| Compound | Symmetry | Functional | Remark | Highest zone-center phonon [cm-1] | lab value |
|---|---|---|---|---|---|
| zircon-type SmAsO4 | - | r²SCAN | without LO-TO splitting | 877 | highest zone-centre phonon 879 cm⁻¹ (polarised Raman) |
| SrAg2ScF8 | #2 | r²SCAN | has imaginary modes; without LO-TO splitting | 481 | - |
| LiBaF3 | #221 | r²SCAN | without LO-TO splitting | 379 | - |
| Sr2V(BO3)2 | #166 | r2SCAN+U | has imaginary modes; without LO-TO splitting | 1250 | - |
| Ca2ZrSnN4 | #10 | r²SCAN | without LO-TO splitting | 623 | - |
| AgCuIn2Te4 | #82 | r2SCAN+rVV10 | without LO-TO splitting | 175 | - |
| NiMn5O12 | #12 | r2SCAN+U+rVV10 | without LO-TO splitting | 656 | - |
| monoclinic K2TeCl6 | - | r2SCAN+rVV10 | without LO-TO splitting | 284 | K2TeCl6 (phase not stated): highest zone-centre phonon 301 cm⁻¹ (Raman-active A1g Te-Cl stretch, IR and Raman) |
| CaRhRuO6 | #163 | r²SCAN | without LO-TO splitting | 650 | - |
| ZrTi3N | #221 | r²SCAN | without LO-TO splitting | 513 | - |
| Sr2Ni(PO4)2 | #14 | r2SCAN+U | without LO-TO splitting | 1145 | - |
| double perovskite LiLa2ReO6 | - | r²SCAN | without LO-TO splitting | 726 | - |
| ordered Sr0.25Ca0.75Se | #123 | r2SCAN+rVV10 | without LO-TO splitting | 220 | - |
| LaP2 | Cc | r²SCAN | without LO-TO splitting | 441 | - |
| MgSb2O4 | P42/mbc | r²SCAN | without LO-TO splitting | 751 | - |
| Ba3ScIrO6 | #167 | r²SCAN | without LO-TO splitting | 586 | - |
| CoMn3O8 | #186 | r2SCAN+U | without LO-TO splitting | 732 | - |
| Na2TiOS2 | P21/c | r²SCAN | without LO-TO splitting | 811 | - |
| RbK2TlI4 | P2/m | r2SCAN+rVV10 | without LO-TO splitting | 124 | - |
| NaFe2(HPO4)(PO4) | #2 | r2SCAN+U | without LO-TO splitting | 2975 | - |
| Co3MnS4 | #215 | r2SCAN+U | without LO-TO splitting | 353 | - |
| VCo2Ni | R-3m | r²SCAN | without LO-TO splitting | 319 | - |
| CuAuGa2O4 | #187 | r²SCAN | without LO-TO splitting | 743 | - |
| Ba4Co3NbO12 | #1 | r2SCAN+U | without LO-TO splitting | 789 | - |